First-principles data

When c-Zr3N4 (I-43d) is calculated with PBEsol (remark: without LO-TO splitting), the top zone-centre optical mode is 651 1/cm. When C<sub>5</sub>Si<sub>9</sub> (R3m) is calculated with PET-OMAD-S (machine-learned potential) (remark: without LO-TO splitting), the top zone-centre optical mode is 899 1/cm. We ran PBEsol on H<sub>2</sub>ScTa (Pmmm) (remark: without LO-TO splitting) and found that its top zone-centre optical mode is 1485 1/cm. When 8H-ZnS (P63mc) (+4.5% uniaxial strain along [0001]) is calculated with r2SCAN (remark: without LO-TO splitting), the top zone-centre optical mode is 326 1/cm. In the lab, unstrained ZnS (F-43m) shows a highest zone-centre phonon of 276.9 cm⁻¹ (inelastic neutron scattering at room temperature). When SrHfAu8Sb4 (C2/m) is calculated with PET-OMAD-S (machine-learned potential) (remark: without LO-TO splitting), the top zone-centre optical mode is 152 1/cm. When CNNbZr (P4/mmm) is calculated with vdW-DF-cx (remark: without LO-TO splitting), the top zone-centre optical mode is 599 1/cm. We ran PBE on WO3 (Pm-3m) (-1.5% uniaxial strain along [111]) (remark: without LO-TO splitting) and found that its top zone-centre optical mode is 569 1/cm. We ran MACE-MPA-0 (machine-learned potential) on Ca2TiRuO6 (Pmm2) (remark: without LO-TO splitting) and found that its top zone-centre optical mode is 715 1/cm. We ran PBEsol on CuAu-ordered InGaSb2 (P-4m2) (+5.4% shear strain between [110] and [001]) (remark: without LO-TO splitting) and found that its top zone-centre optical mode is 206 1/cm. We ran PBEsol on CdTe<sub>2</sub>Zn (P3m1) (-1.5% biaxial strain parallel to (0001)) (remark: without LO-TO splitting) and found that its top zone-centre optical mode is 179 1/cm. When a free-standing 2D crystal of Bi<sub>2</sub>GeTe<sub>4</sub> is calculated with PET-OMat-S (machine-learned potential) (remark: without LO-TO splitting), the top zone-centre optical mode is 150 1/cm. We ran PBE on Li<sub>2</sub>O<sub>6</sub>TeZr (R3) (+0.8% biaxial strain parallel to (0001)) (remark: without LO-TO splitting) and found that its top zone-centre optical mode is 763 1/cm. We ran MACE-MPA-0 (machine-learned potential) on CuO<sub>3</sub>Pb<sub>2</sub> (Immm) (remark: without LO-TO splitting) and found that its top zone-centre optical mode is 462 1/cm. We ran MACE-MPA-0 (machine-learned potential) on TiMo (Cmmm) (+3% uniaxial strain along [001]) (remark: without LO-TO splitting) and found that its top zone-centre optical mode is 218 1/cm. When CuKN<sub>2</sub>W (P-4m2) is calculated with PET-OMat-S (machine-learned potential) (remark: without LO-TO splitting), the top zone-centre optical mode is 485 1/cm. We ran rev-vdW-DF2 on N<sub>2</sub>PbRu (R3m) (remark: without LO-TO splitting) and found that its top zone-centre optical mode is 568 1/cm.